Computed values

cubic Ge₃N₄ (I4̄3d, No. 220) was studied in DFT-r2SCAN, where its lowest zone-center optical phonon frequency (negative if imaginary) equals 152.9 cm⁻¹, its average κ_L at 300 K equals 80.61 W/m-K and its isotropic average of the lattice thermal conductivity tensor at 300 K in the absence of isotopic disorder equals 93.52 W/m-K. trigonal GaGeSb (P3̄m1, No. 164) was studied in DFT (LDA), where its ΔE_f equals -0.02 eV per atom. Within DFT-PBEsol, CaHgI2 (R-3m) (+1.5% biaxial strain in the (11-20) plane) is found to have a computed bandgap of 3.06 eV. Within DFT-PBEsol, tetragonal Ti₄CuZn (P4/mmm, No. 123) is found to have a ΔE_f of -0.14 eV per atom. Ba3As2O8 (R-3m) was studied in DD-RSH-CAM, where its computed direct band gap equals 8.549 eV. tetragonal GaP (I4/m, No. 87) (at 1 GPa) was studied in DFT-PBEsol, where its computed bandgap equals 0.00 eV. As measured, GaP (sphalerite, F-43m) at ambient pressure has a band gap of 2.24 eV (298 K). Within PET-MAD-S 1.6 (machine-learned potential), trigonal BaHfV₂O₈ (P3̄m1, No. 164) ((101̄0) biaxial strain, ε = +1%) is found to have a strain-induced change in total energy of 1.076 meV atom⁻¹ and a mean in-plane stress σ_∥ (positive = tensile) of 1.046 GPa. Within DFT-r2SCAN, monoclinic Cu₂ZnSnS₂Se₂ (C2, No. 5) (remark: doubtful: the gap is so narrow that the bands may be crossed or inverted) is found to have a computed bandgap of 0.13 eV. monoclinic Bi₄S₄I₃Cl (Cm, No. 8) (same cell size and shape as Bi₄Se₄I₃Cl) was studied in rVV10, where its lowest zone-center optical phonon frequency (negative if imaginary) equals 14.54 cm⁻¹. Within DFT (LDA), Al3Ga (Pm-3m) is found to have a mean atomic volume of 15.9 A^3/atom. orthorhombic La₂S₂Te (Immm, No. 71) was studied in DFT-r2SCAN, where its computed bandgap equals 2.31 eV. Within r2SCAN+D3(BJ)-ATM, tetragonal LuPt₃B (P4mm, No. 99) is found to have a ΔE_f of -0.98 eV per atom. tetragonal ZrRu₂Si₂ (I4/mmm, No. 139) was studied in PBEsol+DMFT, where its maximum PM-phase persistent d-shell moment equals 0.020 Bohr magnetons, its largest unscreened (instantaneous) d-shell local moment equals 1.417 Bohr magnetons and its mass enhancement m*/m equals 1.069. tetragonal Hf₂Mo₂CN₃ (P4/mmm, No. 123) was studied in r2SCAN-L, where its D(E) averaged from about 0.2 eV below to about 0.2 eV above E_F equals 0.568 states/eV per atom. Within DFT-PBEsol, rhombohedral LaAuGa₂ (R3̄m, No. 166) ((0001) biaxial strain, ε = +3%) (remark: without LO-TO splitting) is found to have an ω_max(Γ) of 160 cm⁻¹. Within DFT-PBEsol, monoclinic KTl₃F₄ (Pm, No. 6) is found to have an average ε_∞ of 3.949 and a mean long-wavelength refractive index of 1.987. MgCdSSe (P3m1) (at 4 GPa) was studied in PET-OMat-S (machine-learned potential), where its lowest zone-center optical phonon frequency (negative if imaginary) equals 49.27 cm⁻¹, its average κ_L at 300 K equals 5.444 W/m-K, its lattice thermal conductivity κ_⊥ (normal to c) at 300 K equals 6.061 W/m-K, its lattice thermal conductivity parallel to c (300 K) equals 4.208 W/m-K and its isotropic average of the lattice thermal conductivity tensor at 300 K in the absence of isotopic disorder equals 5.562 W/m-K. Within DFT-PBEsol, monoclinic AuAsTe₄ (C2/m, No. 12) (-1.5% [100] uniaxial strain) is found to have a D(E) averaged from about 0.2 eV below to about 0.2 eV above E_F of 0.465 states/eV per atom, a strain-induced change in total energy of 0.676 meV atom⁻¹ and an applied uniaxial stress (σ > 0 for tension) of -0.608 GPa. rhombohedral Sn₄SSeTe₂ (R3̄m, No. 166) (at 1.5 GPa) was studied in DFT-PBEsol (remark: without LO-TO splitting), where its ω_max(Γ) equals 194 cm⁻¹. cubic CdS (F4̄3m, No. 216) (+2% [001] uniaxial strain) was studied in vdW-DF-cx, where its mean atomic volume equals 25.0 A^3/atom. As measured, unstrained CdS (F-43m) has a volume of 24.81 Å³/atom (diffraction). Within PET-OMat-S (machine-learned potential), Al5PBi2Sb2 (R3m) (-0.8% biaxial strain in the (0001) plane) (remark: without LO-TO splitting) is found to have an ω_max(Γ) of 404 cm⁻¹. Within DFT-r2SCAN, tetragonal Ti₄P₅ (I4/m, No. 87) is found to have a mass density of 3.819 g/cm³, a mean nearest-neighbour distance of 2.460 Å, a cell parameter a of 7.791 Å, a unit-cell parameter c of 4.961 Å and a mean radius of the first coordination shell around the phosphorus site of 2.481 Å. Within DFT-PBEsol, BaTl2Te4 (Cccm) is found to have a lowest zone-center optical phonon frequency (negative if imaginary) of 15.76 cm⁻¹. cubic RhIrAl₂ (Fm3̄m, No. 225) was studied in PET-OMAD-S (machine-learned potential), where its shear modulus (VRH average) equals 105.3 GPa, its Hill-averaged Young's modulus equals 270.6 GPa, its elastic constant C11 equals 321.9 GPa, its elastic constant C12 equals 152.6 GPa, its elastic constant C44 equals 121.9 GPa and its Poisson's ratio (Voigt–Reuss–Hill average) equals 0.284. WC-type NbN (P-6m2) (at 7.5 GPa) was studied in PET-OMAD-S (machine-learned potential), where its incompressibility equals 330 GPa. As measured, NbN (hexagonal epsilon-NbN, P63/mmc) at ambient pressure has a bulk modulus of 373.3 GPa (ceramic, 300 K, ultrasonic interferometry). Within rVV10, trigonal InGeCrF₆ (P3, No. 143) is found to have a net magnetic moment μ of 0.33 Bohr magnetons per atom. In4AlN2Sb3 (R3m) was studied in SevenNet-l3i5 (machine-learned potential), where its lowest zone-center optical phonon frequency (negative if imaginary) equals 23.52 cm⁻¹. rhombohedral ZnSb₂S (R3m, No. 160) was studied in optB88-vdW, where its ΔE_f equals -0.31 eV per atom. Within DFT-HSE06, trigonal V₃PtS₃Se₅ (P3m1, No. 156) (same cell size and shape as Sn₃PtS₃Se₅) is found to have a D(E) averaged from about 0.4 eV below to about 0.4 eV above E_F of 0.365 states/eV per atom, a spin polarization near the Fermi level of 66.63 % and a largest on-site spin moment of 1.789 Bohr magnetons. monoclinic MgCdGe₄ (P2/m, No. 10) was studied in r2SCAN+SOC, where its computed bandgap equals 0.00 eV. Within r2SCAN+SOC, Cd3Se2Te (P3m1) is found to have a mean atomic volume of 30.9 A^3/atom. Within vdW-DF3-opt2, tetragonal Au₂AgSn (P4/mmm, No. 123) is found to have a mean atomic volume of 19.2 A^3/atom.